{"formula": "NiAu3", "sg": "I4/mmm, No. 139", "xc": "PET-OMat-S (machine-learned potential)", "volume per atom [Å3/atom]": 16}
{"formula": "3R-silver indium oxide", "case": "uniaxial ε_[11-20] = +2%, ε_⊥ = 0", "xc": "GGA-PBEsol", "calculated minimum vertical band gap [eV]": 0.968, "measured": "unstrained AgInO2 (3-layer polytype, R-3m): smallest direct gap = 3.0 eV (powder, diffuse reflectance)"}
{"formula": "LiCaScF6", "sg": "P-6, No. 174", "xc": "AK13", "remark": "doubtful", "CBM effective mass [m₀]": 6.25}
{"formula": "V5MoN6", "sg": "P-62m, No. 189", "xc": "GGA-PBEsol", "volume per atom [Å3/atom]": 9}
{"formula": "fluorite-type chromium dioxide", "xc": "SCAN+rVV10", "volume per atom [Å3/atom]": 8, "measured": "CrO2 (P42/mnm): volume = 9.50 Å³/atom (diffraction)"}
{"formula": "Cd2Hg3STe4", "sg": "Cm, No. 8", "case": "-0.8% strain applied along the [010] axis", "xc": "r2SCAN meta-GGA", "calculated band gap E_g [eV]": 0.0}
{"formula": "FeIn", "sg": "Pm-3m", "xc": "HSE06 hybrid DFT", "remark": "without LO-TO splitting", "ω_max(Γ) [1/cm]": 169}
{"formula": "AuAg", "sg": "Fd-3m, No. 227", "xc": "GGA-PBEsol", "electron-phonon coupling parameter": 0.161, "conduction-electron mean free path at 300 K [nm]": 35.69}
{"formula": "CsLiCu2Br4", "sg": "I222, No. 23", "xc": "r2SCAN meta-GGA", "volume per atom [Å3/atom]": 32}
{"formula": "SnGeO4", "sg": "I-4m2", "case": "-1.6% biaxial strain in the (001) plane", "xc": "HSE06 hybrid DFT", "calculated minimum vertical band gap [eV]": 3.844}
{"formula": "Ti3AuN", "sg": "P63/mmc", "xc": "r2SCAN meta-GGA", "density of states within about 0.2 eV of the Fermi energy [states/eV per atom]": 0.800}
{"formula": "Na2AgPO4", "sg": "I-42m", "xc": "r2SCAN meta-GGA", "lattice parameter a [angstrom]": 4.866, "c [angstrom]": 9.144, "density [g cm⁻³]": 3.816, "mean NN distance [angstrom]": 1.826}